DFT-PBE predicts that Co3Ge2 in P-6m2, hexagonal has a unit-cell parameter a of 3.930 Å and a lattice parameter c of 4.868 Å.
DFT-PBEsol gives Sb substituting for Sn (site 2 of 2) in SnO2 in Cmmm (under +1% of biaxial strain in the (110) plane, 1 in 8) a unit-cell parameter a of 6.760 Å, a lattice constant b of 6.801 Å, a lattice parameter c of 3.238 Å, a mean distance between the dopant and its 6 nearest neighbours of 2.049 Å and a relative change in volume per atom of 0.533 %.
DFT-PBEsol predicts that a sheet of Al2TeSe has a unit-cell parameter a of 3.892 Å and a distance between the outermost atomic planes of 5.031 Å.
DFT-PBE gives CuGaSSe in P3m1, trigonal a unit-cell parameter a of 3.928 Å, a lattice parameter c of 6.400 Å, a density of 4.744 g/cm^3, a nearest-neighbor distance averaged over all atoms of 2.345 Å and a min. internuclear distance of 2.315 Å.
DFT-PBE gives a (11-20) surface slab of AlBAs2 (about 9 Å thick ({110} on the underlying cubic axes)) a unit-cell parameter a of 6.440 Å, a lattice constant b of 6.605 Å, a nearest-neighbor distance averaged over all atoms of 2.167 Å and a distance between the outermost atomic planes of 8.376 Å.
DFT-PBE gives B2 CsBr a unit-cell parameter a of 4.392 Å, a density of 4.171 g/cm^3, a nearest-neighbor distance averaged over all atoms of 3.804 Å and a mean bond length at the Br site for 8-fold coordination of 3.804 Å. Measurements on it find a = 4.29 Å (cubic CsCl type, quoted experimental value) and a density of 4.44 g/cm³ (CsCl type, 293 K).
DFT-PBEsol gives 6R-CaSi2 a unit-cell parameter a of 3.850 Å, a lattice parameter c of 29.81 Å, a density of 2.506 g/cm^3, a nearest-neighbor distance averaged over all atoms of 2.586 Å and a min. internuclear distance of 2.362 Å. In experiments on CaSi2 (R-3m), a = 3.855, c = 30.6 Å (C12) and the density is 2.5 g/cm³ (298 K).
DFT (LDA) predicts that N_O (site 2 of 3) in thortveitite-type In2Si2O7 (7.14% N) has a unit-cell parameter a of 6.584 Å, a lattice constant b of 8.567 Å, a lattice parameter c of 4.717 Å, a mean distance between the dopant and its 2 nearest neighbours of 1.662 Å and a relative change in volume per atom of 0.921 %.
DFT-PBE gives YTaO4 in I-4m2 a unit-cell parameter a of 4.018 Å, a lattice parameter c of 11.11 Å, a density of 6.181 g/cm^3, a nearest-neighbor distance averaged over all atoms of 2.028 Å and a min. internuclear distance of 1.982 Å. When YTaO4 (phase not stated) is measured, the density is 7.5 g/cm³ (Nb-activated phosphor).
DFT-PBE gives LaCrGe3 in P6_3/mmc, hexagonal a unit-cell parameter a of 6.211 Å and a lattice parameter c of 5.758 Å. Measurements on LaCrGe3 (P63/mmc) find a = 6.176, c = 5.745 Å (295 K, neutron powder diffraction).
DFT-r2SCAN gives Sn_Si (site 2 of 2) in TaTi3Si4 in Pmmm, orthorhombic (6.25% Sn) a unit-cell parameter a of 3.603 Å, a lattice constant b of 4.429 Å, a lattice parameter c of 7.591 Å, a mean distance between the dopant and its 12 nearest neighbours of 2.887 Å and a relative change in volume per atom of 2.390 %.
DFT-PBEsol gives GeSi2N4 in Pm, monoclinic a unit-cell parameter a of 7.736 Å, a lattice constant b of 2.965 Å and a lattice parameter c of 7.766 Å.
DFT-PBEsol gives C49 ZrSi2 a unit-cell parameter a of 3.676 Å, a lattice constant b of 14.56 Å, a lattice parameter c of 3.658 Å, a density of 5.000 g/cm^3, a nearest-neighbor distance averaged over all atoms of 2.568 Å and a min. internuclear distance of 2.414 Å. As measured, it has a = 3.72, b = 14.76, c = 3.67 Å (diffraction, on the paper's own axes) and a density of 4.9 g/cm³ (300 K).
DFT-r2SCAN predicts that Zr2NbCN2 in Imm2 has a unit-cell parameter a of 3.231 Å, a lattice constant b of 4.560 Å, a lattice parameter c of 9.697 Å, a density of 7.331 g/cm^3, a nearest-neighbor distance averaged over all atoms of 2.247 Å and a min. internuclear distance of 2.202 Å.
DFT-PBE predicts that Mn_Fe in B2 FeRh (25% Mn) has a unit-cell parameter a of 3.026 Å, a mean distance between the dopant and its 8 nearest neighbours of 2.620 Å and a relative change in volume per atom of 1.380 %.
DFT-PBE gives Fe2CoNi5 in Pmmm, orthorhombic a unit-cell parameter a of 3.522 Å, a lattice constant b of 3.583 Å and a lattice parameter c of 7.049 Å.